Simulation summary

SnGe2SiS8 (P-4) by PBE0-1/3 -> computed band-gap energy 4.77 eV
Au8Ba2Bi3P (Pm) by vdW-DF3-opt2 -> computed band-gap energy 0.00 eV
C2H2Cl4 (P2_1/c), 2 GPa by MN12-SX -> computed band-gap energy 6.59 eV
NbS3-I (P-1), +1.6% biaxial strain in the (001) plane, other dimensions held by GGA-PBEsol -> computed band-gap energy 0.36 eV [experiment: unstrained NbS3 (P-1): band gap 1.0 eV (photoconduction edge)]
Mn4SrBaO8 (P-31m) by BEEF-vdW -> computed band-gap energy 0.00 eV
vanadium pentoxide (P-1) by GLLB-SC -> computed band-gap energy 3.86 eV [experiment: V2O5 (orthorhombic alpha-V2O5, Pmmn): optical gap 2.47 eV (powder, UV-Vis absorption)]
Sn3Si5C6Ge2 (P3m1), +0.8% biaxial strain in the (0001) plane by GGA-PBEsol -> computed band-gap energy 0.00 eV
cobalt phosphosulfide (Pca2_1) by HSE -> computed band-gap energy 2.11 eV [experiment: CoPS (pyrite-type derivative, tetragonal): band gap 0.4 eV (298 K)]
AlGa5P4Sb2 (Pmm2) by evGW0@r2SCAN -> computed band-gap energy 1.12 eV
C4H9NO4Se (Pc), (001) in-plane biaxial strain of +1.6%, no out-of-plane cell relaxation by rVV10 -> computed band-gap energy 3.54 eV
titanium monoselenide (P-6m2) by r²SCAN -> computed band-gap energy 0.00 eV
Zn2CdMg2Se5 (I-4m2) by r2SCANh -> computed band-gap energy 2.67 eV
ScHg2RbTe4 (I222), shear strain of +1.5% between the [010] and [100] directions by HLE16 -> computed band-gap energy 1.50 eV
InAl3N2P2 (P3m1), on the lattice of GaAl3N2P2 by HSE -> computed band-gap energy 0.51 eV
Bi4SiS4 (Cc) by GGA-PBEsol -> computed band-gap energy 0.00 eV
sodium oxide (Fd-3m), (111) in-plane biaxial strain of +2%, no out-of-plane cell relaxation by r2SCAN0 -> computed band-gap energy 3.12 eV
Zr4S2Se5Te (P3m1) by SOGGA -> computed band-gap energy 0.00 eV
Be2SSe (I-42d) by DD-RSH-CAM -> computed band-gap energy 4.12 eV
TaCo2 (Fd-3m), on the lattice of PuCo2 by LDA -> computed band-gap energy 0.00 eV
silver phosphide (Pm-3m) by HSE -> computed band-gap energy 1.98 eV
Co3N (P6322), -0.8% biaxial strain in the (10-10) plane by HSEsol -> computed band-gap energy 0.00 eV
SnFBr (C2/m) by HSE -> computed band-gap energy 3.02 eV
AgV2O6 (P-1), 6 GPa by GGA-PBEsol -> computed band-gap energy 0.00 eV
C4Br2F6Te (C2/c) by HSE06+D3(BJ) -> computed band-gap energy 3.65 eV